{"formula": "Mn3Pt5", "sg": "P4/mmm", "xc": "DFT (PBEsol)", "remark": "not the ground state; without LO-TO splitting", "highest zone-center phonon [cm⁻¹]": 258}
{"formula": "BiCrCl6", "sg": "C2", "case": "spins up-up-down", "xc": "rVV10", "magnetic moment [μB per atom]": 0.12}
{"formula": "chalcopyrite ZnSnAs2", "sg": "I-42d", "experiment": "band gap 0.7 eV", "xc": "DFT (r2SCAN)", "calculated band gap [eV]": 0.33}
{"formula": "In₂GaAlSb₄", "sg": "Amm2", "case": "biaxial ε∥ = +1%, (001) plane", "xc": "DFT (PBEsol)", "lowest optical phonon at the zone centre (negative if imaginary) [cm⁻¹]": 33.49}
{"formula": "Cs₂HI", "sg": "P4/mbm", "case": "biaxial ε∥ = -0.5%, (001) plane", "xc": "PET-OMAD-S+D3(BJ) (machine-learned potential)", "remark": "without LO-TO splitting", "highest zone-center phonon [cm⁻¹]": 664}
{"formula": "PuGa", "sg": "I4/mmm", "xc": "DFT (PBEsol)", "lattice constant a [Å]": 6.186, "lattice constant c [Å]": 8.464, "density [g/cm³]": 12.87, "mean distance to the nearest neighbour [Å]": 2.844, "shortest distance from Ga to its first shell of neighbours [Å]": 2.635, "longest distance from Ga to its first shell of neighbours [Å]": 2.635}
{"formula": "LiMnI₄", "sg": "P2/m", "xc": "HSEsol", "largest spin moment on one atom [μB]": 4.267}
{"formula": "lime (CaO)", "experiment": "band gap 7.0 eV", "xc": "rev-vdW-DF2", "calculated band gap [eV]": 3.67}
{"formula": "Al₅NAs₂Sb₂", "sg": "R3m", "case": "at the lattice parameters of Ga₅NAs₂Sb₂", "xc": "hybrid DFT (HSE06)", "calculated band gap [eV]": 0.00}
{"formula": "V₅Ta₃", "sg": "P4/mmm", "xc": "PET-OMAD-S (machine-learned potential)", "lowest optical phonon at the zone centre (negative if imaginary) [cm⁻¹]": 24.80}
{"formula": "CsRbMgPb", "sg": "Ama2", "xc": "DFT (PBEsol)", "density of states within about 0.2 eV of the Fermi level [states/eV per atom]": 0.449}
{"formula": "Sn₃PbO₈", "sg": "Pm", "case": "biaxial ε∥ = -2%, (001) plane", "xc": "SCAN+rVV10", "onset of strong absorption (10 per μm) [eV]": 2.686, "reflectance at 589 nm [%]": 17.49, "refractive index at 589 nm": 2.405, "extinction coefficient at 589 nm": 0.256, "refractive index at 193 nm": 1.958, "extinction coefficient at 193 nm": 0.633}